Computed values

AlInSc₆N₈ in Pmmm by DFT (r2SCAN) (remark: doubtful: it includes the strain energy of another functional's geometry) => energy of formation -1.8 eV/atom
Ca₂BaPAs in P4mm by GW (G₀W₀@PBE) => computed smallest direct gap 2.620 eV
TiZrSi₂ in P2₁/m, (100) plane strained biaxially by +2% by DFT-PBEsol => longest distance from Zr to its first shell of neighbours 2.848 Å, strain normal to the (100) plane -1.020 %
SnZrHfO₆ in P3m1 by SevenNet-0 (machine-learned potential) => bulk modulus 211 GPa
cubic In₂Ge₂O₇, (001) plane strained biaxially by -2% by DFT (r2SCAN) (remark: doubtful) => hole mass (harmonic mean over directions) 1.709 m_e
PbMgO₂ in P4mm, lattice parameters set to MgSnO₂ values by rev-vdW-DF2 => computed band gap 1.9 eV
Ni₂Pd₃PtFe₂ in Amm2 by DFT-PBEsol => density 11.87 g/cm³, mean distance to the nearest neighbour 2.573 Å, lattice constant a 3.672 Å, lattice constant b 7.522 Å, lattice constant c 7.534 Å, mean distance from the Pt site to its 12 nearest neighbours 2.673 Å
L12 Pb₃La by PBE+D3 => Poisson's ratio (Hill average) 0.318, longitudinal speed of sound in a polycrystal 2.710 km/s, transverse speed of sound in a polycrystal 1.399 km/s, elastic Debye temperature 150.1 K
Mn in Fmmm by DFT-PBEsol => computed band gap 0.0 eV; vs experiment: Mn (P4132): band gap 0 eV (a metal, no gap)
InScY₂N₄ in I4/mmm by DFT-PBEsol (remark: doubtful: it includes the strain energy of another functional's geometry) => energy of formation -1.3 eV/atom
NiVP in F-43m, +1.2% [001]/[110] shear strain by DFT-PBEsol => mean distance to the nearest neighbour 2.322 Å, shortest distance from Ni to its first shell of neighbours 2.320 Å, longest distance from Ni to its first shell of neighbours 2.339 Å
Al₃PAs₂ in Cm by HSE06@PBE => computed band gap 2.1 eV
Y2Li2MgSn in P-6m2 by PET-OMat-S (machine-learned potential) => shear modulus (Hill average) 22.17 GPa, Young's modulus (Hill average) 56.10 GPa, Poisson's ratio (Hill average) 0.265, longitudinal speed of sound in a polycrystal 4.270 km/s, transverse speed of sound in a polycrystal 2.414 km/s, elastic Debye temperature 275.8 K
Cr₂GaCuSe₆ in R3, uniaxial [0001] strain of +1% by HSEsol => computed band gap 0.0 eV
Al₄Ni₃Pd in P4/mmm by DFT-PBEsol => density of states within about 0.2 eV of the Fermi level 0.385 states/eV per atom
Hf₂Si in R-3m by DFT-PBE => elastic constant C13 92.20 GPa, elastic constant C33 155.2 GPa, elastic constant C44 86.57 GPa